r2SCAN+U gives Na3VO4 [Pmn21] (no spin) a computed bandgap of 4.50 eV.
HSE gives orthorhombic GeS [Pnma] a computed bandgap of 0.32 eV. As measured, GeS (Pnma) has a band gap of 1.59 eV (single crystal, room-temperature absorption).
HSE predicts that Ca1 Hf1 O3 [R-3, No. 148] has a computed bandgap of 6.68 eV.
DD-r2SCANH gives CaBe2N2 [I4/mcm] a computed bandgap of 4.43 eV.
HSE gives CsAu2TaTe4 [P2] a computed bandgap of 1.25 eV.
r²SCAN gives Be2 Ru1 V1 [I4/mmm, No. 139] (no spin) a computed bandgap of 0.00 eV.
r²SCAN predicts that Ca5 Ga1 Ge2 [I4/mcm, No. 140] has a computed bandgap of 0.00 eV.
HSE predicts that Be2I3Br [P21] has a computed bandgap of 5.21 eV.
HSEsol gives KLiGeF6 [R3] a computed bandgap of 8.92 eV.
r²SCAN gives Au7 In2 Y3 [P-3m1, No. 164] a computed bandgap of 0.00 eV.
HSE predicts that As2 Cs2 Pt1 [Cmcm, No. 63] has a computed bandgap of 1.73 eV.
r2SCANh predicts that H6 La2 Mo1 [Fm-3m, No. 225] has a computed bandgap of 0.65 eV.
r²SCAN gives As2 Na2 Nb1 Pd1 [Pccm, No. 49] a computed bandgap of 0.00 eV.
r2SCAN+U gives Co2 O9 Sr3 W1 [P1, No. 1] a computed bandgap of 1.56 eV.
r²SCAN predicts that Hf1 La1 N2 [P4/nmm, No. 129] has a computed bandgap of 0.00 eV.
HSE gives CsBaSb [F-43m] a computed bandgap of 1.46 eV.
PBE0 gives F7 La1 Zr1 [Cmcm, No. 63] a computed bandgap of 8.89 eV.
r2SCAN+D4 gives Cl3 H2 N1 S2 [P1, No. 1] a computed bandgap of 2.76 eV.
HSE predicts that NaAlS2 [Pna21] has a computed bandgap of 4.71 eV.
HSE gives F6 Pb1 Th1 [P-6m2, No. 187] a computed bandgap of 6.19 eV.
HSE predicts that CsCdI3 [Fmmm] has a computed bandgap of 4.38 eV.
GW (G0W0@r2SCAN) predicts that Ta1 Te4 Tl3 [I-43m, No. 217] (start: r²SCAN) has a computed bandgap of 2.16 eV.
r²SCAN gives Br5 Rb1 Zr4 [P2_1/m, No. 11] a computed bandgap of 0.00 eV.
r2SCAN+rVV10 gives ordered ZrSe0.5S1.5 [P-3m1, No. 164] a computed bandgap of 0.88 eV.